Hg3S2F2 (space group No. 199) / r2SCAN / atomic volume: 19.6 Å3/atom [experiment: volume 19.26 Å³/atom (diffraction)]
Ca2Pd3Ge (space group No. 166) / r2SCAN / atomic volume: 18.7 Å3/atom
LaCuSb2 (space group No. 129) / r2SCAN / atomic volume: 25.2 Å3/atom
trirutile-type magnesium tantalate / r2SCAN / atomic volume: 11.4 Å3/atom [experiment: volume 11.38 Å³/atom (diffraction)]
TaTe2Cl2 (space group No. 2) / r²SCAN+rVV10 / atomic volume: 26.8 Å3/atom
LuCoNi (space group No. 74) / r2SCAN / atomic volume: 14.5 Å3/atom
CdI2-type zirconium ditelluride / r2SCAN / atomic volume: 32.5 Å3/atom
Rb2PtAs2 (space group No. 63) / r2SCAN / atomic volume: 30.9 Å3/atom
Na2RaSrAs2 (space group No. 129) / r²SCAN+rVV10 / atomic volume: 29.3 Å3/atom
LuB (space group No. 63) / PBE / atomic volume: 16.6 Å3/atom
La2MgGe2 (space group No. 127) / r2SCAN / atomic volume: 26.1 Å3/atom
Na5InO4 (space group No. 59) / r2SCAN / atomic volume: 15.2 Å3/atom
La3ThN4 (space group P4/mmm) / PBE / atomic volume: 18.3 Å3/atom
Tb3Ni2Cd3 (space group No. 38) / r2SCAN / atomic volume: 21.8 Å3/atom
CaMg2Sb2 (space group No. 164) / r²SCAN+rVV10 / atomic volume: 28.1 Å3/atom [experiment: volume 28.51 Å³/atom (diffraction)]
LiMgHf2Si2 (space group No. 115) / PBE / atomic volume: 17.3 Å3/atom
LaPaO4 (space group I41/amd) / r2SCAN / atomic volume: 14.0 Å3/atom
ZrCuSi (space group Pnma) / r2SCAN / atomic volume: 15.4 Å3/atom
KAg3Br4 (space group No. 221) / r²SCAN+rVV10 / atomic volume: 25.8 Å3/atom
Ca2BiF (space group P21/c) / r²SCAN+rVV10 / atomic volume: 25.9 Å3/atom
LaLuCu4 (space group No. 191) / r2SCAN / atomic volume: 18.8 Å3/atom
Y3ThP4 (space group C2/m) / r2SCAN / atomic volume: 23.5 Å3/atom
Cd3PCl3 (space group No. 164) / r²SCAN+rVV10 / atomic volume: 25.6 Å3/atom [experiment: volume 25.71 Å³/atom (diffraction)]
HoRuSi (space group Pnma) / r2SCAN / atomic volume: 17.6 Å3/atom
CaBeF4 (calcium fluoroberyllate) (space group No. 88) / r²SCAN+rVV10 / atomic volume: 10.7 Å3/atom
IF5 (space group P4) / vdW-DF-cx / atomic volume: 26.5 Å3/atom [experiment: IF5 (C2/c): volume 15.91 Å³/atom (diffraction)]
RaSrSn2O6 (space group Fm-3m) / r2SCAN / atomic volume: 14.0 Å3/atom
Ba2La2Rh7 (space group P-3m1) / PBE / atomic volume: 22.6 Å3/atom
monoclinic cesium tetraiodocadmate (space group No. 11) / r²SCAN+rVV10 / atomic volume: 47.4 Å3/atom [experiment: volume 48.66 Å³/atom (295 K, diffraction)]
AcP (actinium phosphide) (space group No. 225) / r²SCAN+rVV10 / atomic volume: 31.1 Å3/atom
Lu2Os2I (space group P-6m2) / r2SCAN / atomic volume: 26.0 Å3/atom
Zr2Pt2GaSb (space group I-42d) / r2SCAN / atomic volume: 20.7 Å3/atom